Calculated properties

## CaIr2Be2 (I4/mmm)
r²SCAN results
calculated band gap: 0.0 eV

## MgTi2O2(AsO4)2 (P21/c)
HSE results
calculated band gap: 5.1 eV

## K2MgSiS4 (I-42m)
HSE results
calculated band gap: 4.9 eV

## Ba25TiF54 (P1, #1)
HSE results
calculated band gap: 5.6 eV

## Sr2CaCd2As2Se2 (R-3m, #166)
r2SCAN+rVV10 results
calculated band gap: 1.4 eV

## PrAgTe2 (P-42_1m, #113)
r2SCAN+rVV10 results
remark: 4f levels left out
calculated band gap: 1.1 eV

## CdAl12Sn5O24 (Pm)
r2SCANh results
calculated band gap: 3.6 eV

## Li59RhNb12O60 (P2/m)
HSE results
calculated band gap: 2.9 eV

## CaBePH (P4/nmm)
HSE results
calculated band gap: 1.8 eV

## GaCl3 (Cmce, #64)
optB86b-vdW results
calculated band gap: 3.8 eV

## In2SbAs (P212121)
HSE results
calculated band gap: 0.5 eV
measured: InAs0.50Sb0.50 (alloy, zinc blende, F-43m): band gap = 0.11 eV (film, 5 K, magneto-infrared transmission)

## CaPdIn2 (Cmcm, #63)
r²SCAN results
calculated band gap: 0.0 eV

## CaMg2Mn2(CN2)5 (P-1, #2)
HSE results
calculated band gap: 4.0 eV

## Cs6Li5AlAs2Te2Se2 (Pma2, #28)
HSE results
calculated band gap: 2.0 eV

## ordered Hf0.75Zr0.25C (Cmmm, #65)
r²SCAN results
calculated band gap: 0.0 eV

## CuTcO4 (Cmcm, #63)
r²SCAN results
calculated band gap: 0.5 eV